Calculated properties

PBE+D3(BJ) predicts that gamma-indium sulfide (No. 164) (+2% (0001) biaxial strain) has a strain energy of 7.323 meV/atom and an average in-plane normal stress (+ tensile, − compressive) of 2.584 GPa.
HSE06@PBE gives Sn₂SiGeO₈ (No. 71) (-1.5% (001) biaxial strain) a calculated minimum vertical band gap of 3.730 eV.
DFT-PBE predicts that YGaN₂ (No. 166) has a m_h* (harmonic average over directions) of 0.669 m_0.
DFT-PBE gives In2Si2O7 (C2/m) (+1.5% biaxial strain in the (100) plane) a strain energy of 3.637 meV/atom and an average in-plane normal stress (+ tensile, − compressive) of 3.345 GPa.
PBE+D4 gives Ca4SbB3O10 (Cm) (remark: doubtful) a m_h* (harmonic average over directions) of 6.512 m_0.
HSE06@PBE gives a freestanding sheet of Pt₄Tl₂Bi₃Br₃ (at the lattice parameters of Pt₄Tl₂Bi₃I₃) (remark: doubtful) an ionization energy of 5.54 eV.
DFT-r2SCAN gives a sheet of HfSn3S8 an ionization energy of 7.08 eV.
DFT-PBE predicts that CoO (cobalt(II) oxide) (No. 194) has a cell volume per atom of 9.2 Å³ per atom. Experimentally, CoO (Fm-3m) has a volume of 9.65 Å³/atom (diffraction).
PBE+D3(BJ) gives HfTe2 (P-3m1) (-3% uniaxial strain along [1-100]) an a-axis length of 3.803 Å, a lattice parameter c of 6.591 Å, a mass per unit volume of 8.570 g/cc, a nearest-neighbor distance averaged over all atoms of 2.850 Å, a shortest Hf–X distance (X in the first shell) of 2.850 Å and a first-shell Hf bond distance (max.) of 2.869 Å. When unstrained HfTe2 (hexagonal, P-3m1) is measured, a = 3.95, c = 6.66 Å.
PET-OMAD-S (machine-learned potential) gives Li₂CrO₄ (lithium chromate) (No. 63) a Hill shear modulus of 24.86 GPa, a Young's modulus E in the Hill approximation of 64.63 GPa, an isotropic Poisson ratio (VRH) of 0.300, a polycrystalline longitudinal sound velocity of 5.479 km s⁻¹, a v_t (polycrystal) of 2.929 km s⁻¹ and a θ_D^el of 442.9 K.
DFT (LDA) predicts that Rb2AgCrF6 (Fm-3m) has a net magnetization of 0.30 μB/atom.
rev-vdW-DF2 predicts that NbW₃Se₈ (No. 6) has a heat of formation of -0.53 eV per atom.